{"formula": "HfZr3Hg2", "sg": "P4mm", "xc": "HSE", "lowest optical-branch frequency at the BZ center (negative for an imaginary mode) [cm^-1]": 63.76}
{"formula": "BrSTb", "sg": "Pmmn", "xc": "r2SCAN+D3(BJ)", "remark": "not the ground state", "volume per atom [Å³/atom]": 29.3}
{"formula": "zinc monosulfide (ZnS)", "sg": "P6_3mc", "case": "+0.5% uniaxial strain parallel to [1-100]", "xc": "r2SCAN+D3(BJ)-ATM", "E_strained − E_unstrained [meV per atom]": 0.149, "uniaxial stress σ (positive in tension) [GPa]": 0.506}
{"formula": "Cd2ZnZr2", "sg": "I4/mmm", "xc": "GGA-PBEsol", "K0 [GPa]": 98}
{"formula": "Hg3Pb2Te5", "sg": "I-4m2", "case": "in the unit cell of Cd2Hg3Te5", "xc": "GGA-PBEsol", "lowest optical-branch frequency at the BZ center (negative for an imaginary mode) [cm^-1]": -39.16}
{"formula": "Nb3W", "sg": "Pm-3n", "xc": "HISS", "calculated band gap [eV]": 0.00}
{"formula": "MoTi", "sg": "Imma", "xc": "MACE-MPA-0 (machine-learned potential)", "formation enthalpy [eV/atom]": -0.14}
{"formula": "Sr2FeO2Cl2", "sg": "I4/mmm", "xc": "SevenNet-l3i5 (machine-learned potential)", "volume per atom [Å³/atom]": 18.9}
{"formula": "Al2C", "sg": "P6_3/mmc", "xc": "RPA@r2SCAN", "formation enthalpy [eV/atom]": -0.16}
{"formula": "CdS4Te2Zn5", "sg": "Cm", "xc": "HSE", "volume per atom [Å³/atom]": 23.5}
{"formula": "BLi2S4Sc", "sg": "I-4", "xc": "HSE06+BSE", "Eb^exc of the direct-exciton ground state [eV]": 0.744, "optical gap (lowest bright exciton) [eV]": 3.076, "real part of the complex refractive index at 589 nm with excitonic effects": 2.438}
{"formula": "ordered Si0.25Ge0.75", "sg": "Imm2", "xc": "HSE", "formation enthalpy [eV/atom]": 0.03}
{"formula": "Ag2F6GaIn", "sg": "C2/m", "xc": "HSE", "calculated minimum direct band gap [eV]": 2.488, "directionally averaged hole effective mass (harmonic mean) [m_e]": 2.487}
{"formula": "CdH6IrK", "sg": "F-43m", "xc": "N12", "formation enthalpy [eV/atom]": -0.01}
{"formula": "KAgTl2O2", "sg": "Cm", "xc": "GGA-PBEsol", "volume per atom [Å³/atom]": 21.6}
{"formula": "BiNa2O6Ta", "sg": "R3", "case": "ε_biax = +1.6% in the (10-10) plane", "xc": "v2-sregTM", "calculated band gap [eV]": 1.41}
{"formula": "CGe5Sn2", "sg": "Cmm2", "case": "ε_biax = +1.6% in the (100) plane", "xc": "AM05+SOC", "average DOS within approximately ±0.2 eV of the Fermi level [states/eV per atom]": 0.158}
{"formula": "antimony(III) bromide (SbBr3)", "sg": "P-1", "case": "at p = 1 GPa", "xc": "SevenNet-l3i5+D3(BJ) (machine-learned potential)", "lowest optical-branch frequency at the BZ center (negative for an imaginary mode) [cm^-1]": 27.54}
{"formula": "hcp Au", "sg": "P63/mmc", "case": "-0.5% uniaxial strain along [11-20]", "xc": "GGA-PBEsol", "remark": "doubtful: the k-mesh, or the interpolation on it, may be too coarse", "E_strained − E_unstrained [meV per atom]": 0.184, "uniaxial stress σ (positive in tension) [GPa]": -0.758}
{"formula": "Ba2H2Se", "sg": "I4/mmm", "xc": "GGA-PBEsol", "volume per atom [Å³/atom]": 23.2}
{"formula": "CoAlSi", "sg": "P21/m", "case": "at 6 GPa", "xc": "LDA", "volume per atom [Å³/atom]": 12.5}
{"formula": "MnGa2Se4", "sg": "I-42m", "xc": "GGA-PBEsol", "volume per atom [Å³/atom]": 23.9, "measured": "MnGa2Se4 (I-4): volume = 24.76 Å³/atom (diffraction)"}
{"formula": "AgGa2Ti3", "sg": "P4/mmm", "xc": "GGA-PBEsol", "lowest optical-branch frequency at the BZ center (negative for an imaginary mode) [cm^-1]": 91.19}
{"formula": "B2CuLaRu", "sg": "I-4m2", "xc": "GGA-PBEsol", "elastic stiffness constant C33 [GPa]": 163.5, "elastic stiffness constant C44 [GPa]": 66.14, "Drude plasma energy ħω_p averaged over directions [eV]": 4.213, "bare in-plane plasma frequency ωp,ab [eV]": 3.718, "Drude ħω_p (c-axis component) [eV]": 5.060, "orientation-averaged ρλ product [10⁻¹⁶ Ω m²]": 13.28}
{"formula": "RhCoP", "sg": "P4/nmm", "xc": "r²SCAN", "average DOS within approximately ±0.2 eV of the Fermi level [states/eV per atom]": 0.738}
{"formula": "In3NaP2Te2", "sg": "P-4m2", "xc": "DD-r2SCANH", "calculated band gap [eV]": 1.43}
{"formula": "CuGeY", "sg": "P6_3mc", "xc": "HSE", "calculated band gap [eV]": 0.00}
{"formula": "HfV4W", "sg": "F-43m", "xc": "MACE-MPA-0 (machine-learned potential)", "formation enthalpy [eV/atom]": -0.05}
{"formula": "MgP2", "sg": "Pna21", "xc": "HLE17", "calculated minimum direct band gap [eV]": 2.417}
{"formula": "Nb3Se10V", "sg": "P1", "xc": "LDA", "remark": "doubtful: it includes the strain energy of another functional's geometry", "energy of mixing ΔE_mix (reference states: Nb2Se5 and V2Se5, both in space group C2/c) [meV per atom]": 3.787}
{"formula": "Mg2BrI3", "sg": "Pm", "case": "+1.5% uniaxial strain along [010]", "xc": "r2SCAN+rVV10", "E_strained − E_unstrained [meV per atom]": 0.998, "uniaxial stress σ (positive in tension) [GPa]": 0.677}
{"formula": "BiLu2O6Sb", "sg": "R3", "case": "ε_biax = -0.5% in the (0001) plane", "xc": "r²SCAN", "static dielectric constant ε0": 9.9}